Calculated properties

vanadium aluminum carbide MAX phase (P6$_{3}$/mmc, #194) was studied in r2SCAN, where its formation energy equals -0.6 eV/atom. When V2AlC (P63/mmc) is measured, the formation enthalpy is -188 kJ/mol (give or take 0.037, at 298 K, from a reaction's equilibrium temperature). potassium calcium iodide (Cmcm, #63) was studied in HSE06, where its formation energy equals -1.7 eV/atom. Within r2SCAN, SrPrCu$_{2}$Ge$_{2}$ (P$\bar{3}$m1, #164) is found to have a formation energy of -0.6 eV/atom. rhombohedral germanium selenide (R3m, #160) was studied in r²SCAN+rVV10, where its formation energy equals -0.2 eV/atom. As measured, GeSe (Pnma) has a formation enthalpy of -50.3 kJ/mol (298.15 K, fluorine combustion calorimetry). Ca$_{2}$BiGaO$_{6}$ (P2$_{1}$/c, #14) was studied in r2SCAN, where its formation energy equals -2.2 eV/atom. Within r2SCAN, barium dititanate (Cmce, #64) is found to have a formation energy of -3.3 eV/atom. Within r2SCAN, Nd$_{2}$Ga$_{2}$Se (R$\bar{3}$m, #166) is found to have a formation energy of -1.4 eV/atom. Within r2SCAN, Sc2CuSe (Cmcm) is found to have a formation energy of -1.0 eV/atom. Within r²SCAN+rVV10, orthorhombic dicalcium germanide is found to have a formation energy of -0.7 eV/atom. CsK$_{2}$Sc(PO$_{4}$)$_{2}$ (P$\bar{3}$m1, #164) was studied in r²SCAN+rVV10, where its formation energy equals -2.8 eV/atom. Ra$_{4}$SrZr$_{5}$O$_{15}$ (R$\bar{3}$m, #166) was studied in r2SCAN, where its formation energy equals -3.5 eV/atom. CdSnSb2 (I-42d) was studied in r²SCAN+rVV10, where its formation energy equals -0.1 eV/atom. Na$_{3}$SmBr$_{6}$ (R3, #146) was studied in r²SCAN+rVV10, where its formation energy equals -1.9 eV/atom. Within r2SCAN, RhHf7Ti16O48 (P1) is found to have a formation energy of -3.3 eV/atom. Within r2SCAN, Au$_{2}$AlBO$_{4}$ (I$\bar{4}$, #82) is found to have a formation energy of -1.5 eV/atom. anti-Ruddlesden-Popper Ca$_{4}$Sb$_{2}$O was studied in r2SCAN, where its formation energy equals -1.9 eV/atom. Cu$_{2}$HgIn$_{2}$S$_{5}$ (Cm, #8) was studied in r²SCAN+rVV10, where its formation energy equals -0.5 eV/atom. Within r²SCAN+rVV10, Sc$_{9}$In$_{6}$CTe$_{18}$ (Cm, #8) (spin-restricted) is found to have a formation energy of -0.9 eV/atom. SrMg$_{2}$(PO$_{4}$)$_{2}$ (P$\bar{3}$, #147) was studied in HSE06, where its formation energy equals -2.8 eV/atom. Ir3Si2 (P-6m2) was studied in r2SCAN, where its formation energy equals -0.2 eV/atom. NaAgCl$_{4}$ (P2$_{1}$/c, #14) was studied in r²SCAN+rVV10, where its formation energy equals -1.0 eV/atom. Ba$_{2}$MnB$_{6}$O$_{12}$ (R$\bar{3}$, #148) was studied in r2SCAN, where its formation energy equals -2.8 eV/atom. Ca$_{2}$Cd$_{2}$Te$_{3}$Se (C2, #5) was studied in r²SCAN+rVV10, where its formation energy equals -1.1 eV/atom. Within r2SCAN, Pd15TcSe32 (P-1) is found to have a formation energy of -0.3 eV/atom.